Simulation summary

Nd3TaO7 (Cmc21) | DFT (r2SCAN) | volume: 14.5 Å³/atom; vs experiment: Nd3TaO7 (C2221): volume 14.38 Å³/atom (298 K, diffraction)
hexagonal LaIrGe (No. 187) | DFT-PBE | volume: 22.7 Å³/atom
rhombohedral RbBe2(BO3)F2 (No. 167) | DFT (r2SCAN) | volume: 12.5 Å³/atom; vs experiment: RbBe2(BO3)F2 (C2): volume 12.54 Å³/atom (diffraction)
tetragonal HoCuPH (No. 129) | DFT (r2SCAN) | volume: 13.6 Å³/atom
orthorhombic Ga3AsS3 (No. 31) | DFT (r2SCAN) | volume: 22.6 Å³/atom
orthorhombic Ti2NiCu (No. 25) | DFT (r2SCAN) | volume: 13.7 Å³/atom
tetragonal Mo2Si3 (No. 139) | DFT (r2SCAN) | volume: 13.6 Å³/atom
monoclinic NaHgSe (No. 12) | DFT (r2SCAN) | volume: 28.6 Å³/atom
cubic Rb2CuSbCl6 (No. 225) | r2SCAN+rVV10 | volume: 26.6 Å³/atom
monoclinic Zn2Al3Sb3Te2 (No. 5) | r2SCAN+rVV10 | volume: 28.8 Å³/atom
trigonal Ba3ZnNb2O9 (No. 164) | DFT (r2SCAN) | volume: 13.8 Å³/atom
cubic ScAu2Al (No. 225) | DFT (r2SCAN) | volume: 17.6 Å³/atom